First-principles data

| Formula | Space group | Case | experimental value | Functional | Remark | Volume per atom [Å3/atom] |
|---|---|---|---|---|---|---|
| Hf3ZrCN3 | #25 | under biaxial strain of -2% in the (001) plane | - | DFT-PBE | - | 11.7 |
| B3Al2Sb5 | #119 | - | - | DFT-PBE | - | 22.8 |
| cadmium zinc oxide (CdZn2O3) | #156 | - | - | DFT-r2SCAN | - | 13.3 |
| thallium aluminum selenide (TlAlSe2) | #140 | - | - | DFT (LDA) | - | 24.2 |
| Pb3SSe2 | #71 | - | - | DFT-PBEsol | - | 27.4 |
| intermetallic MnFe3Ni4 | #10 | under biaxial strain of +1.5% in the (001) plane | - | MEAM (force field) | - | 11.8 |
| LaB6 | Pm-3m | at 6 GPa | LaB6 (Pm-3m) at ambient pressure: volume 10.26 Å³/atom (diffraction) | DFT-r2SCAN | - | 9.9 |
| ordered CuAl0.5Ga0.5O2 | #164 | - | - | DFT (LDA) | - | 10.2 |
| CaS3 (calcium trisulfide) | #25 | P = 2 GPa | - | LAK | doubtful: the k-mesh, or the interpolation on it, may be too coarse | 21.3 |
| MgZnAl4O8 | F-43m | +2.25% biaxial strain in the (001) plane | - | rigid-ion Morse (force field) | - | 9.5 |
| Hg5SSe4 | R3m | -2% uniaxial strain along [0001] | - | DFT-PBE | - | 30.0 |
| CuCdPI | Pmm2 | at 1 GPa | - | DFT-r2SCAN | - | 25.8 |
| Zr4Al2CN | #164 | - | - | PET-OMAD-S (machine-learned potential) | - | 16.5 |
| intermetallic InCuNiSn | #216 | - | - | DFT-PBE | - | 18.0 |
| Cs4CdAsP | R3m | - | - | PET-OMat-S+D3(BJ) (machine-learned potential) | - | 45.8 |
| TaNbP2 | C2 | - | - | PET-OMat-S (machine-learned potential) | - | 16.0 |